Computed values

compound; symmetry; case; experiment; method; remark; result
FeRh3AlGa; I4/mmm; -; -; LDA; -; net magnetization 0.7 μB per atom
ordered Ti2CoAl0.5Ga2.5; I4mm; -; -; PBEsol; -; "density of states N(E) averaged over approximately EF ± 0.4 eV 0.729 states/eV per atom; spin polarization near the Fermi level -3.37 %; shear modulus (VRH average) 78.91 GPa; E_Hill 200.0 GPa; ω_max(Γ) of the simulation cell 339.1 1/cm; largest atomic spin magnetic moment 0.339 μ_B"
ZnO; I4/m; -; "ZnO (wurtzite, P63mc): electronic permittivity 3.73 (300 K, square of refractive index); ZnO (zincite, P63mc): refractive index 2.013 (at 589 nm)"; r2SCAN; -; "lowest optical phonon frequency at Γ (imaginary shown as negative) 71.17 1/cm; average high-frequency dielectric constant 3.697; long-wavelength refractive index n∞ averaged over polarisation directions 1.923"
CrAg3S4; P-43m; -; -; PBEsol; -; volume 25 Å³ per atom
ordered Hg0.5Zn0.5Te; P-4m2; +3% (001) biaxial strain; -; PBEsol; -; "ΔE vs. the undeformed cell 8.166 meV/atom; average in-plane normal stress (+ tensile, − compressive) 1.386 GPa"
CaYZn4; F-43m; -; -; PET-OMat-S (machine-learned potential); -; volume 20 Å³ per atom
AgSn2; Fm-3m; -0.8% (111) biaxial strain; -; PBEsol; doubtful; "density of states N(E) averaged over approximately EF ± 0.2 eV 0.515 states/eV per atom; ⟨vF⟩ 10.30 10⁵ m/s"
CaSc2Pt3; P4/mmm; -; -; PET-OMat-S (machine-learned potential); -; lowest optical phonon frequency at Γ (imaginary shown as negative) 51.27 1/cm
Zr3Sb; Pm-3m; -; -; BEEF-vdW; -; volume 22 Å³ per atom
hexagonal La2O3; -; +2% [1-100] uniaxial strain; unstrained La2O3 (Ia-3): volume 18.62 Å³/atom (diffraction); vdW-DF-cx; -; volume 16 Å³ per atom
Al5N2As3; Imm2; -; -; LDA; -; calculated electronic band gap 0.0 eV
LaNi2PC; Cmcm; -; -; MACE-MPA-0 (machine-learned potential); -; lowest optical phonon frequency at Γ (imaginary shown as negative) 94.44 1/cm
Al4PN3; Pm-3m; -; -; HISS; -; volume 10 Å³ per atom
LiHfPtTl; F-43m; -; -; PBEsol; -; volume 17 Å³ per atom
Sr2BN2Cl; R-3m; in the unit cell of Sr2BN2Br; -; PBEsol; -; calculated direct gap Eg,dir 2.833 eV
RuPd2NiGe2; P-4m2; +1% uniaxial strain along [001]; -; LDA; -; calculated electronic band gap 0.0 eV
full-Heusler MnRh2Ti; -; -; -; PBEsol; -; calculated electronic band gap 0.0 eV
CdBe3S3Se; Pmm2; uniaxial ε_[100] = +3%, ε⊥ = 0; -; PBEsol; -; "ΔE vs. the undeformed cell 6.371 meV/atom; uniaxial stress (tension positive) 4.043 GPa"
BTe; Fmm2; -; -; rVV10; -; lowest optical phonon frequency at Γ (imaginary shown as negative) 82.63 1/cm
K4H2ClBr; P2/m; under 6 GPa; -; TASK; -; calculated direct gap Eg,dir 6.751 eV
ordered PbGe1.5Si1.5; Pm; -; -; HSE06; -; "density of states N(E) averaged over approximately EF ± 0.4 eV 0.048 states/eV per atom; ω_max(Γ) of the simulation cell 398.7 1/cm"
LaRu2Si2B; P4/mmm; -; -; PBEsol; -; "elastic modulus C33 317.7 GPa; elastic modulus C44 85.39 GPa; intraband plasma frequency ωp (isotropic average) 3.945 eV; intraband plasma energy for polarisation parallel to the basal plane 3.376 eV; c-axis Drude plasma frequency 4.889 eV; directionally averaged resistivity–mean free path product 16.46 10⁻¹⁶ Ω m²"
V7Cr; I4/mmm; +3% (001) biaxial strain; -; PBEsol; -; calculated electronic band gap 0.0 eV
CsCdSb; P63/mmc; -; -; PET-OMAD-S+D3(BJ) (machine-learned potential); -; volume 37 Å³ per atom